DFT results

Compound, Symmetry, Case, expt., Theory, Remark, Result
rhombohedral Ir3Zn4, R-3m, -, -, DFT-PBEsol, -, lowest zone-center optical phonon frequency (negative if imaginary) 65.99 cm⁻¹
Zr3PbC, Cmcm, -, -, DFT-PBEsol, -, formation enthalpy -0.6 eV/atom
monoclinic Al6As3Sb2Bi, C2/m, -, -, DFT-r2SCAN, -, formation enthalpy -0.1 eV/atom
orthorhombic Li4NiN2, Immm, -, -, DFT-r2SCAN, not the ground state; doubtful: two programs disagree under PBEsol, unit-cell parameter c 9.698 Å; mean distance d_avg of the 2 nearest atoms from the Ni site 1.739 Å
SrCaBeP2, Cmc21, -, -, PET-MAD-S 1.6 (machine-learned potential), without LO-TO splitting, highest Γ-point phonon frequency 450 cm⁻¹
orthorhombic RhSbS, Pmn2_1, -, -, DFT-PBEsol, without LO-TO splitting, highest Γ-point phonon frequency 341 cm⁻¹
C6Al2Cl10N2S4, P-1, -, "a = 7.202, b = 7.229, c = 11.284 Å (293 K, X-ray diffraction, on the paper's own axes)", r²SCAN+D3(BJ), -, lattice parameter a 6.999 Å; cell length b 7.170 Å; unit-cell parameter c 11.40 Å; crystallographic density Dx 2.017 g/cm3; mean distance to the closest neighbouring atom 1.762 Å; shortest center-to-vertex distance in the N coordination polyhedron 1.339 Å
MgCdHgSe3, C2221, on the lattice of MgCdHgS3, -, DFT-r2SCAN, -, mean distance to the closest neighbouring atom 2.505 Å; mean distance d_avg of the 4 nearest atoms from the Se site 2.591 Å